PBE0 gives monoclinic In2GaAlP3Bi (space group Cm) an atomic volume of 25.4 Å³/atom.

PBEsol+SOC gives Zr2ReRh (space group P4/mmm) (on the lattice of Zr2FeRh) a density of states within about 0.2 eV of the Fermi energy of 0.311 states/eV per atom.

SCAN gives monoclinic MgAgAl4 (space group C2/m) (+0.8% (001) biaxial strain) a density of states within about 0.2 eV of the Fermi energy of 0.357 states/eV per atom.

AM05 gives hexagonal Sc3AgAl3Ge2 (space group P-62m) an enthalpy of formation of -0.60 eV atom⁻¹.

Stillinger-Weber (force field) gives Zn5Se3STe (space group Cm) (+2% biaxial strain in the (001) plane, other dimensions held) a strain energy Es of 9.990 meV per atom and an average in-plane normal stress (+ tensile, − compressive) of 3.304 GPa.

r2SCAN meta-GGA predicts that trigonal Pb2CdS2Se (space group P-3m1) (at 3 GPa) has an atomic volume of 24.2 Å³/atom.

r2SCAN meta-GGA predicts that monoclinic Sn2GePb5 (space group Pm) (+4.5% biaxial strain parallel to (001), zero out-of-plane strain) has a density of states within about 0.2 eV of the Fermi energy of 0.249 states/eV per atom, a strain energy Es of 34.93 meV per atom and an average in-plane normal stress (+ tensile, − compressive) of 2.938 GPa.

MACE-MPA-0 (machine-learned potential) predicts that orthorhombic TiIr (space group Cmmm) has an atomic volume of 14.9 Å³/atom. As measured, TiIr (P4/mmm) has a volume of 14.74 Å³/atom (diffraction).

PET-MAD-S 1.6 (machine-learned potential) predicts that monoclinic LaYTl2Te3S (space group Pm) has an atomic volume of 35.1 Å³/atom.

r2SCAN meta-GGA gives tetragonal BaFe2C2 (space group I4/mmm) an enthalpy of formation of 0.06 eV atom⁻¹.

LDA (VWN) predicts that BaCd2AgSi (space group I4mm) has a theoretical electronic band gap of 0.00 eV.

PET-OMat-S (machine-learned potential) predicts that MoSi2-type AlAu2 (remark: without LO-TO splitting) has a highest optical phonon frequency at Γ of 182 cm-1.

HSE06 hybrid DFT predicts that B19 TiPt (space group Pmma) (+1% biaxial strain in the (001) plane) has a lowest zone-center optical phonon frequency (negative if imaginary) of 72.89 cm-1.

HSE06 hybrid DFT predicts that rhombohedral Na2PdO2 (space group R-3m) has a lowest zone-center optical phonon frequency (negative if imaginary) of -206.1 cm-1.

HSE06 hybrid DFT gives PrAuSi (space group P63mc) a net magnetic moment μ of 0.68 Bohr magnetons per atom.

GFN1-xTB (tight binding) gives orthorhombic InAl3PAs3 (space group Pmm2) (-1% strain applied along the [010] axis) an atomic volume of 22.7 Å³/atom.

r2SCAN+D3(BJ) predicts that rhombohedral SrCdAsI (space group R-3m) has a lowest zone-center optical phonon frequency (negative if imaginary) of 28.80 cm-1.

DFT-LDA gives tetragonal AlBN2 (space group P-4m2) (at 5 GPa) an atomic volume of 7.7 Å³/atom.

PET-OMat-S (machine-learned potential) predicts that tetragonal BeAu2SiS4 (space group I-4) has an atomic volume of 19.2 Å³/atom.

SevenNet-l3i5 (machine-learned potential) gives orthorhombic PbGe (space group Imm2) a lowest zone-center optical phonon frequency (negative if imaginary) of 17.92 cm-1.

HSE06+D3(BJ) gives monoclinic InSe (space group C2/m) an atomic volume of 27.7 Å³/atom.

DFT (PBEsol) gives orthorhombic CsRbAgSb (space group Ama2) (+3% biaxial strain parallel to (001), zero out-of-plane strain) (remark: without LO-TO splitting) a highest optical phonon frequency at Γ of 182 cm-1.

rev-vdW-DF2 predicts that Sn4CGe3 (space group P-4m2) has a lowest zone-center optical phonon frequency (negative if imaginary) of 38.33 cm-1.

DFT (PBEsol) gives GaAlAsSb (space group R3m) an enthalpy of formation of -0.21 eV atom⁻¹.